Computed values

Formula	Space group	Case	Theory	Result	measured
BaPd4Ge4	I422	compare: mixture	PBEsol	volume calculated with the PBEsol functional 19.62 Å³/atom; formation energy calculated with the PBEsol functional -0.586 eV/atom	-
Rb3Sc2CrO6	C2/m	compare: mixture	PBEsol	volume calculated with the PBEsol functional 13.75 Å³/atom; formation energy calculated with the PBEsol functional -2.384 eV/atom; highest PBEsol on-site magnetic moment 2.40 μ_B	-
MgZr<sub>2</sub>Ni<sub>2</sub>	P4/mbm, #127	compare: mixture	PBEsol	volume calculated with the PBEsol functional 16.71 Å³/atom; formation energy calculated with the PBEsol functional -0.388 eV/atom	-
Y2Th5O13	P1	compare: mixture	PBEsol	volume calculated with the PBEsol functional 14.66 Å³/atom; formation energy calculated with the PBEsol functional -3.824 eV/atom	-
ordered W<sub>0.5</sub>Mo<sub>0.5</sub>O<sub>3</sub>	Pmc2<sub>1</sub>, #26	compare: mixture	PBEsol	volume calculated with the PBEsol functional 13.74 Å³/atom; formation energy calculated with the PBEsol functional -2.026 eV/atom	-
CsCl-type MgPd	Pm-3m	compare: elements	PBEsol	volume calculated with the PBEsol functional 15.52 Å³/atom; formation energy calculated with the PBEsol functional -0.699 eV/atom	volume 15.19 Å³/atom (diffraction)
yttrium dodecaboride	Fm-3m, #225	compare: mixture	PBEsol	volume calculated with the PBEsol functional 7.98 Å³/atom; formation energy calculated with the PBEsol functional -0.261 eV/atom	volume 8.11 Å³/atom (diffraction)
Cu2MnO4	Imma	compare: mixture	PBEsol	volume calculated with the PBEsol functional 9.85 Å³/atom; formation energy calculated with the PBEsol functional -1.064 eV/atom; highest PBEsol on-site magnetic moment 2.28 μ_B	-